Computed values

Task: estimate the r2SCAN+rVV10 result for In24GeBi22Te (space group P4mm).
Answer: bulk modulus 36 GPa

Q: What does DFT (r2SCAN) give for Ga2NH2F5 (space group C2)?
A: The formation energy is -2.1 eV/atom.

Q: What does r2SCAN+U+rVV10 give for tricobalt tellurate (Co3TeO6) (space group R3)?
A: The density is 6.21 g/cm³.

Q: What does hybrid DFT (HSE06) give for W12Y11SbO48 (space group Cm) (remark: the magnetic order is undecided)?
A: The largest atomic moment is 0.41 μB, the magnetisation is 0.02 T and the lead of parallel spins over the best other order is -1 meV per magnetic atom.

Q: What does DFT (r2SCAN) give for Mo2Ga3 (space group P4/mbm)?
A: The formation energy is 0.1 eV/atom.

Q: What does r2SCAN+rVV10 give for Ag2BaSiS4 (space group I222)?
A: The density is 4.67 g/cm³, the energy above competing phases is -25 meV/atom and the cohesive energy is 4.28 eV/atom.

Task: estimate the r2SCAN+U result for Ni3Zn2O8 (space group C2/m) (remark: the crystal is unstable).
Answer: energy to give off O2 -1.41 eV per molecule

Q: What does r2SCAN+rVV10 give for a (10-17)-oriented PbSrS2 surface (space group R-3m)?
A: The surface energy is 0.5 J/m2.

Q: What does r2SCAN+rVV10 give for SnSi5 (space group C2/m)?
A: The formation energy is 0.1 eV/atom.

Q: What does DFT (r2SCAN) give for Mn3PtB4 (space group Pmmm)?
A: The largest atomic moment is 3.15 μB, the magnetisation is 0.00 T, the size of the spin polarisation at Fermi level is 0.00 % and the lead of parallel spins over the best other order is -83 meV per magnetic atom.

Task: estimate the r2SCAN+rVV10 result for ZnCl2 (space group P21/c).
Answer: volume 24 Å³/atom
In experiments on it, the volume is 25.33 Å³/atom (diffraction).

Task: estimate the DFT (r2SCAN) result for a (1 0 0)-oriented TiHf23O24N16 surface (space group Pmm2).
Answer: surface energy 1.7 J/m2

Q: What does r2SCAN+U give for tetragonal scheelite BiVO4 (space group I41/a)?
A: The density is 7.05 g/cm³ and the energy above competing phases is -57 meV/atom.
Measurements on BiVO4 (pucherite, Pbcn) find a density of 6.57 g/cm³.

Task: estimate the r2SCAN+rVV10 result for SnBeN2 (space group Pna21).
Answer: net magnetic moment 0.0 μB/atom

Task: estimate the r2SCAN+rVV10 result for SrY2Al2Ge2Te3 (space group Cm).
Answer: density 4.93 g/cm³, energy above competing phases 62 meV/atom and cohesive energy 4.45 eV/atom

Q: What does hybrid DFT (HSE06) give for TaBO4 (space group I41/amd)?
A: The calculated band gap is 5.3 eV.